Simulation summary

We ran DFT (PBEsol) on TiCo2Sn in P4/mmm (+1% biaxial strain in the (001) plane, other dimensions held) and found that its magnetic moment is 0.4 μB per atom. Experimentally, unstrained TiCo2Sn (Fm-3m) has a saturation moment per atom of 0.48 μB.
When Mn₂AlGaGe₂ in Imma, No. 74 (moments aligned ferromagnetically) is calculated with hybrid DFT (HSE06) (remark: doubtful: it includes the strain energy of another functional's geometry), the formation energy is 0.1 eV per atom.
When AgZnIn₂ in R3̄m, No. 166 (-1.2% (0001) biaxial strain) is calculated with DFT (r2SCAN), the volume is 20 Å³ per atom.
When TiWAlC in P3̄m1, No. 164 is calculated with DFT (r2SCAN), the density is 8.357 g/cm³, the mean distance to the nearest neighbour is 2.276 Å, the lattice constant a is 3.024 Å, the lattice constant c is 13.58 Å and the mean distance from the W site to its 3 nearest neighbours is 2.130 Å.
When GaSe in F4̄3m, No. 216 is calculated with DFT (r2SCAN), the formation energy is -0.2 eV per atom. When GaSe (phase not stated) is measured, the formation enthalpy is -0.7514 eV/atom (single crystal, 298.15 K, combustion and synthesis calorimetry).
We ran DFT-LDA on Zn₂SeO in P4̄m2, No. 115 and found that its hole mass (harmonic mean over directions) is 0.641 m_e, its shear modulus (Hill average) is 27.80 GPa, its Young's modulus (Hill average) is 77.00 GPa, its elastic constant C11 is 175.5 GPa and its elastic constant C12 is 101.8 GPa.
When fcc Ru ((111) plane strained biaxially by +1%, remaining dimensions unchanged) is calculated with MACE-MPA-0 (machine-learned potential), the energy relative to the unstrained cell is 6.990 meV/atom and the mean in-plane stress, positive in tension is 7.759 GPa.
When Hf₃S₄SeTe in P3m1, No. 156 ((0001) plane strained biaxially by +1.6%, remaining dimensions unchanged) is calculated with r2SCAN+D3(BJ), the density of states within about 0.2 eV of the Fermi level is 0.191 states/eV per atom, the energy relative to the unstrained cell is 4.580 meV/atom and the mean in-plane stress, positive in tension is 2.163 GPa.
We ran DFT (r2SCAN) on Ni₂Cu₄Al in R3m, No. 160 ((0001) plane strained biaxially by -2.4%, remaining dimensions unchanged) and found that its magnetic moment is 0.1 μB per atom.
We ran PET-OMat-S (machine-learned potential) on AgCuAu₂Sn₂ in Immm, No. 71 (uniaxial [100] strain of -1%) and found that its energy relative to the unstrained cell is 0.298 meV/atom and its uniaxial stress, positive in tension is -0.451 GPa.
When Ti₂NbMoSe₈ in Cm, No. 8 (+0.5% (100) biaxial strain) is calculated with rVV10, the volume is 23 Å³ per atom.
When CsNaTeSe in P3m1 is calculated with DFT (r2SCAN), the formation energy is -1.0 eV per atom.
We ran hybrid DFT (HSE06) on Tl5Br4I in C2/m (remark: doubtful) and found that its hole mass (harmonic mean over directions) is 0.408 m_e.
We ran rigid-ion Morse (force field) on MgAl₂SnO₆ in P3̄m1, No. 164 (remark: doubtful: it relaxed to a cell whose proportions differ from the given one's by over 8%; without LO-TO splitting) and found that its highest zone-center phonon is 935 cm⁻¹.
We ran DFT (PBEsol) on FeB-type MnB in Pnma and found that its magnetic moment is 0.9 μB per atom. Experimentally, it has a saturation moment per atom of 0.96 μB (0 K).
We ran PET-OMat-S (machine-learned potential) on Hf₂PtNiSi₄ in Pm, No. 6 (+1.5% (001) biaxial strain) and found that its volume is 15 Å³ per atom.